compound & space group & case & functional & remark & result & lab value \\
\hline
Al$_2$PAs & R3m & - & r²SCAN & - & m$_e$* 0.32 m₀ & - \\
WAsBr & P$\bar{3}$m1 & - & PBE+D3(BJ) & - & calculated density 9.550 g/cm³; avg. NN distance r$_{NN}$ 2.576 Å & - \\
tetragonal strontium bismuth tantalate & - & - & SCAN & - & computed band gap E$_g$ 2.53 eV & SrBi2Ta2O9 (Cmc21): band gap 3.94 eV (photoconductivity) \\
In4NPAs2 & Cm & +1% biaxial strain in the (001) plane & PBE & - & a 13.81 Å; unit-cell edge length b 4.169 Å; unit-cell edge length c 7.118 Å; calculated density 5.404 g/cm³; avg. NN distance r$_{NN}$ 2.417 Å; minimum first-shell distance around In 2.204 Å & - \\
Sc$_2$InGaSe$_6$ & R3 & - & SevenNet-0 (machine-learned potential) & - & shear modulus (VRH average) 14.98 GPa; Young's modulus E in the Hill approximation 41.54 GPa; C$_{11}$ 82.68 GPa; C$_{12}$ 53.97 GPa; C$_{13}$ 46.66 GPa; C$_{33}$ 89.10 GPa & - \\
PbSrHfSnO$_6$ & Pmmm & under an applied pressure of 6 GPa & SCAN & doubtful & harmonic average of the effective mass of holes over crystal directions 0.615 m₀ & - \\
GaSb (gallium antimonide) & I$\bar{4}$m2 & - & WC & - & computed band gap E$_g$ 0.00 eV & GaSb (phase not stated): band gap 0.7 eV (single crystal, 298 K, E0 transition, optical measurement) \\
PbSiGe$_2$ & Pmm2 & [100] axis strained uniaxially by +3% & rev-vdW-DF2 & doubtful & density of states within about 0.2 eV of the Fermi energy 0.112 states/eV per atom & - \\
PdFePtNi$_9$ & P4mm & - & MACE-MPA-0 (machine-learned potential) & - & compression modulus 205 GPa & - \\
Ti$_2$N$_2$O & Cmc2$_1$ & - & PBE+U & - & m$_e$* 0.99 m₀ & - \\
YGa$_3$O$_6$ & R3 & (0001) in-plane biaxial strain of -1% & r2SCAN+D3(BJ)-ATM & doubtful & harmonic average of the effective mass of holes over crystal directions 2.677 m₀ & - \\
YSc$_2$N$_3$ & P$\bar{3}$m1 & - & PBEsol & - & E$_f$ -1.98 eV atom⁻¹ & - \\
C3Si2 & R3m & -2% biaxial strain in the (11-20) plane & PBEsol & - & strain perpendicular to the (11$\bar{2}$0) plane 0.831 % & - \\
TiAl$_2$ & Fm$\bar{3}$m & - & PET-OMat-S (machine-learned potential) & - & E$_f$ 0.22 eV atom⁻¹ & - \\
BaMnPbBi & Imm2 & - & PET-OMat-S (machine-learned potential) & doubtful: it relaxed to a cell whose proportions differ from the given one's by over 8% & E$_f$ -0.19 eV atom⁻¹ & - \\
NiCuIn$_3$ & P3m1 & [1$\bar{1}$00] axis strained uniaxially by -0.5% & PBEsol & - & mean lateral strain ε$_{lat}$ 0.158 % & - \\
BeO & P42/mnm & - & PBEsol+D3 & - & atomic volume 7.1 Å3/atom & volume 6.97 Å³/atom (diffraction) \\
CaSrSn$_2$O$_6$ & P4/mmm & under an applied pressure of 12 GPa & PBEsol & without LO-TO splitting & highest-frequency Γ mode without LO–TO splitting 899 cm⁻¹ & - \\
delta2-molybdenum mononitride & - & [1$\bar{1}$00] axis strained uniaxially by +1% & MACE-MPA-0 (machine-learned potential) & - & atomic volume 10.0 Å3/atom & unstrained MoN (P63mc): volume 10.01 Å³/atom (diffraction) \\
PbTaSbO$_6$ & F$\bar{4}$3m & - & PBE & - & m$_e$* 0.36 m₀ & - \\
WMo$_3$Te$_8$ & Imm2 & - & rev-vdW-DF2 & doubtful & m$_e$* 0.47 m₀ & - \\
GeSi3O8 & P2/m & +2% biaxial strain in the (010) plane & PBE & - & computed smallest direct gap 3.653 eV & - \\
18R-zinc sulfide & - & - & WC & - & m$_e$* 0.17 m₀ & ZnS (phase not stated): electron mass 0.28 m_e (at Γ) \\
BaSnP2O8 & C2/m & -4.5% uniaxial strain along [010], other dimensions held & PBE & - & total energy per atom referenced to zero strain 19.37 meV per atom; σ$_{uniaxial}$ (tensile > 0) -9.249 GPa & - \\
2H-tungsten diselenide & - & shear strain of +1.5% between the [1$\bar{1}$00] and [0001] directions & r²SCAN & doubtful & m$_e$* 0.45 m₀ & - \\
Mg5Au & R32 & - & LDA & - & atomic volume 19.1 Å3/atom & - \\
HfWN$_2$ & Ama2 & - & PET-MAD-S 1.6 (machine-learned potential) & - & v$_t$ (polycrystal) 3.846 km/s; Debye temperature Θ$_D$ from the average sound velocity 570.6 K & - \\
TaTi$_3$Si$_4$ & Pmmm & - & LAK & doubtful: it includes the strain energy of another functional's geometry & E$_f$ -0.36 eV atom⁻¹ & - \\
HfTi3Si4 & P21/m & -1.5% biaxial strain in the (001) plane & MACE-MPA-0 (machine-learned potential) & - & atomic volume 15.1 Å3/atom & - \\
MAX-phase Ti$_2$CGe & - & - & PBEsol & doubtful & density of states within about 0.2 eV of the Fermi energy 0.392 states/eV per atom & - \\
anatase titanium dioxide & - & ε$_{biax}$ = +3% in the (100) plane, all other strains zero & r²SCAN & - & avg. NN distance r$_{NN}$ 1.957 Å; minimum first-shell distance around Ti 1.948 Å; maximum distance from Ti to its first-shell neighbors 2.053 Å & - \\
Mn$_3$GeO$_4$ & Cm & - & PBE & - & net magnetization 1.71 μB/atom & - \\